{"compound": "AgZrF6", "space_group": "I4/mmm", "method": "r2SCAN meta-GGA", "net moment [μB/atom]": 0.00}
{"compound": "V4O7F6", "space_group": "R3", "method": "r2SCAN+U", "volume [Å³/atom]": 14.0}
{"compound": "VMnK2F6", "space_group": "R-3", "method": "r2SCAN+rVV10", "energy of formation [eV/atom]": -3.08}
{"compound": "Sn2Zr6Ge", "space_group": "P-62m", "method": "r2SCAN meta-GGA", "energy of formation [eV/atom]": -0.67}
{"compound": "PbBa2", "space_group": "Fm-3m", "method": "r2SCAN+rVV10", "density [g/cm³]": 5.36, "energy above competing phases [meV/atom]": 75, "cohesive energy [eV/atom]": 3.19}
{"compound": "NiTi2P2", "space_group": "Pmn21", "method": "the RPA on formation and cohesion (on PBEsol's orbitals)", "remark": "from hcp Ti", "formation energy by the RPA [eV per atom]": -1.08}
{"compound": "Ni4YP2", "space_group": "P42/mnm", "method": "r2SCAN meta-GGA", "density [g/cm³]": 7.19, "cohesive energy [eV/atom]": 5.07, "states at Fermi level [per eV per atom]": 0.72}
{"compound": "TlKF4", "space_group": "I41/a", "method": "HSE06 hybrid DFT", "calculated least direct gap [eV]": 4.52}
{"compound": "Mn4Cu3NaO12", "space_group": "Im-3", "method": "r2SCAN meta-GGA", "largest atomic moment [μB]": 2.39, "magnetisation [T]": 0.64, "size of the spin polarisation at Fermi level [%]": 100, "lead of parallel spins over the best other order [meV per magnetic atom]": 12}
{"compound": "Co2O3", "space_group": "C2/m", "method": "r2SCAN+U", "energy of formation [eV/atom]": -1.11}
{"compound": "V2Cu2F15", "space_group": "P-1", "method": "r2SCAN+U", "remark": "the magnetic order is undecided", "largest atomic moment [μB]": 1.14, "magnetisation [T]": 0.05}
{"compound": "NbYRa2O6", "space_group": "Fm-3m", "method": "TASK", "calculated excess of the least direct gap over the band gap in TASK [eV]": 0.02}
{"compound": "TaMnBa2O6", "space_group": "I4/mmm", "method": "r2SCAN+U", "shear modulus [GPa]": 89, "Young's modulus [GPa]": 222}
{"compound": "PrRbSe2", "space_group": "R-3m", "method": "GGA-PBE", "remark": "4f moments left out", "net moment [μB/atom]": 0.00}
{"compound": "PrLaN2", "space_group": "P3m1", "system": "compare: mixture", "method": "RPBE against the same mixture", "energy in RPBE above the mixture of its competing phases [meV per atom]": -15}
{"compound": "Ni3Ba2", "space_group": "P-3m1", "method": "r2SCAN meta-GGA", "volume [Å³/atom]": 27.8}
{"compound": "olivine-type CoLiAsO4", "method": "r2SCAN+U", "density [g/cm³]": 4.46, "energy above competing phases [meV/atom]": 5}
{"compound": "ZrBa2GeO6", "space_group": "Fm-3m", "method": "r2SCAN meta-GGA", "density [g/cm³]": 6.71, "energy above competing phases [meV/atom]": 32, "cohesive energy [eV/atom]": 6.09}
{"compound": "Mn4CaO5", "space_group": "R-3m", "method": "r2SCAN+U", "energy of formation [eV/atom]": -2.22}
{"compound": "Si4P3H7", "space_group": "P31m", "method": "HSE06 hybrid DFT", "calculated least direct gap [eV]": 3.94}
{"compound": "FeTiO3", "space_group": "Cc", "method": "r2SCAN+U", "net moment [μB/atom]": 0.00}
{"compound": "TiMgO2", "space_group": "Cm", "system": "NSP calculation", "method": "r2SCANh", "calculated least direct gap [eV]": 1.02, "density [g/cm³]": 4.56}
{"compound": "CdZnTe2", "space_group": "P-4m2", "method": "the RPA on formation and cohesion (on PBEsol's orbitals)", "formation energy by the RPA [eV per atom]": -0.54, "cohesive energy by the RPA [eV per atom]": 2.12}
{"compound": "UNS", "space_group": "P4/nmm", "method": "r2SCAN meta-GGA", "net moment [μB/atom]": 0.33}
{"compound": "SnOs2Pa2", "space_group": "P4/mbm", "method": "r2SCAN meta-GGA", "density [g/cm³]": 15.20, "cohesive energy [eV/atom]": 6.89, "states at Fermi level [per eV per atom]": 0.76}
{"compound": "V2O5", "space_group": "Fdd2", "expt.": "V2O5 (Pmmn): volume = 12.91 Å³/atom (diffraction)", "method": "r2SCAN meta-GGA", "volume [Å³/atom]": 18.4}
{"compound": "scheelite-type ZnCaF4", "method": "GGA-PBE", "energy of formation [eV/atom]": -3.10}
{"compound": "Ga4Na2O7", "space_group": "P-3", "method": "r2SCAN meta-GGA", "net moment [μB/atom]": 0.00}
{"compound": "Lu2BaF8", "space_group": "I222", "method": "GGA-PBE", "density [g/cm³]": 7.03, "energy above competing phases [meV/atom]": 63, "cohesive energy [eV/atom]": 5.71}
{"compound": "NbCuSrBaO6", "space_group": "F-43m", "method": "r2SCAN meta-GGA", "net moment [μB/atom]": 0.00}
{"compound": "Ga2BaO4", "space_group": "Ima2", "method": "r2SCAN+U", "energy of formation [eV/atom]": -2.53}
{"compound": "Zr5Ca4Te4O26", "space_group": "C2", "method": "r2SCAN meta-GGA", "energy of formation [eV/atom]": -2.58}